Computed values

## tetragonal Pb2TiO4 in No. 139, at 12 GPa
LDA+U results
theoretical band gap: 1.47 eV

## tetragonal Ru3Mo4 in No. 139, at the lattice parameters of W3Mo4
HSEsol results
theoretical band gap: 0.00 eV

## orthorhombic CsAuTe in No. 63
hybrid DFT (HSE06) results
theoretical band gap: 2.50 eV

## rhombohedral CaLi4As2 in No. 166
DFT (PBEsol) results
theoretical band gap: 0.85 eV

## tetragonal Ti2Cu3 in No. 139, under biaxial strain of +0.5% in the (001) plane
hybrid DFT (HSE06) results
theoretical band gap: 0.00 eV

## monoclinic Ag2YGaGeO6 in No. 5, at 1.5 GPa
hybrid DFT (HSE06) results
theoretical band gap: 2.73 eV

## rhombohedral TaRuNiSi3 in No. 160
DFT (PBEsol) results
theoretical band gap: 0.00 eV

## monoclinic Mg4CdHgSn2Se8 in No. 6, at the lattice parameters of Mg4CdHgZn2Se8
hybrid DFT (HSE06) results
remark: doubtful: a control may not isolate what it is meant to, or may not be quite as described
theoretical band gap: 0.68 eV

## LaNiO3 in R-3c, +2.4% uniaxial strain along [1-100], other dimensions held
hybrid DFT (HSE06) results
theoretical band gap: 0.00 eV
observed: unstrained LaNiO3 (R-3c): band gap = 0 eV (a metal, no gap)

## orthorhombic CaN6 in No. 70
DFT (PBEsol) results
theoretical band gap: 3.42 eV

## triclinic CsRb3Cd4O2Se4 in No. 1
GW (G0W0@r2SCAN) results
theoretical band gap: 2.54 eV

## V3CrC4 in P4/mmm
hybrid DFT (HSE06) results
theoretical band gap: 0.00 eV